Nb6WPd (I4/mmm); r²SCAN; unit-cell edge length a 4.606 angstrom; unit-cell edge length c 13.08 angstrom; density ρ 10.14 g/cm³; mean nearest-neighbour distance 2.810 angstrom; minimum interatomic distance 2.810 angstrom
triclinic MnFe4 (#2); BEEF-vdW; net magnetic moment μ 1.88 Bohr magnetons per atom
hexagonal Sr2Zn2Sb2O (#194), boron on the zinc site, 1 out of 12; GGA-PBEsol; substitutional energy 1.65 eV
Y5Ir3 (P63/mcm); r²SCAN; density of states within about 0.4 eV of the Fermi energy 0.669 states/eV per atom
YFe4Sn6, (001)-cut slab, slab thickness of about 9 Å, indexed in the ordered cell, Sn atoms nearest the surface replaced with Si; HISS; net magnetic moment μ 0.91 Bohr magnetons per atom
Nb2Co, (101)-cut slab, ≈10-Å-thick layer; BLYP; density of states within about 0.2 eV of the Fermi energy 1.171 states/eV per atom
tetragonal YCuMnGe2 (#119), neutral germanium antisite on the manganese site, vs. pure elements, 25 atoms/cell; MACE-MPA-0 (machine-learned potential); defect formation enthalpy ΔH_f 1.39 eV
monoclinic YAg8Al4 (#12), lead on the silver site (12-fold site), 1 out of 16; HSE; density of states within about 0.4 eV of the Fermi energy 0.268 states/eV per atom
monoclinic NiCu(001) (#12), 8.5 Å thick layer; vdW-DF-cx (remark: doubtful); electron spin polarization in an energy window around E_F -50.30 %
orthorhombic Ti2Ta2Zn(010) (#69), 8.7 Å thick layer; r2SCAN+SOC; density of states within about 0.2 eV of the Fermi energy 1.245 states/eV per atom
tetragonal AgZnVO4(100) (#82), 5.1 Å thick layer; HSE; calculated direct band gap 3.999 eV
monoclinic B5P2AsSb2(100) (#5), 11.5 Å thick layer; r²SCAN; IP 4.90 eV
orthorhombic TiNi2Cu (#59), niobium on the titanium site, 1 out of 8; GGA-PBEsol; substitutional energy 0.58 eV
hexagonal MnCoGe(10-10) (#189), 21.0 Å thick layer; HSE; work function φ 4.38 eV
orthorhombic Sc3S4 (#65), phosphorus on the sulfur site (4-fold site), P doping level: 25%; GGA-PBEsol; density of states within about 0.4 eV of the Fermi energy 0.260 states/eV per atom
monoclinic Cd2ZnTe3 (#9); GW (G0W0@r2SCAN); calculated energy band gap 1.81 eV
trigonal AlAsSiS (#156); GW (G0W0@HSE06); calculated energy band gap 2.28 eV
orthorhombic Rb2PdF3Cl(110) (#38), 7.1 Å thick layer; GGA-PBEsol; electron affinity (EA) 3.01 eV
A15 tungsten(110), 4.4 Å thick layer; HSE; work function φ 4.58 eV; vs lab value: W (bcc, Im-3m): work function 5.25 eV ((110) face, thermionic emission)
VMoSi, (10-10)-cut slab, slab thickness of about 12 Å, indexed in the ordered cell, V atoms nearest the surface replaced with Nb; GGA-PBEsol; mean nearest-neighbour distance 2.463 angstrom; z_max − z_min of the atomic positions 9.895 angstrom; minimum distance d_min from a substitution site to any atom in the rest of the slab 2.495 angstrom
tetragonal Ca2Ag2CoO2S2 (#139); BEEF-vdW; net magnetic moment μ 0.21 Bohr magnetons per atom
monoclinic TaWSSe3 (#8), antimony on the selenium site (site 1 of 6), 1 out of 12; r2SCAN+D3(BJ); substitutional energy 2.12 eV
orthorhombic copper germanium sulfide (#44), indium on the germanium site, 1 out of 5; r²SCAN; unit-cell edge length a 3.733 angstrom; lattice parameter b 11.20 angstrom; unit-cell edge length c 5.333 angstrom; average distance from the impurity site to the 4 nearest atoms 2.476 angstrom; ΔV/V (per-atom volumes) 1.575 %
tetragonal TiVC(110) (#122), 7.3 Å thick layer; v2-sregTM (remark: doubtful: the cells may be in different spin or electronic states, so their differences needn't come from the stated change); work function φ 3.24 eV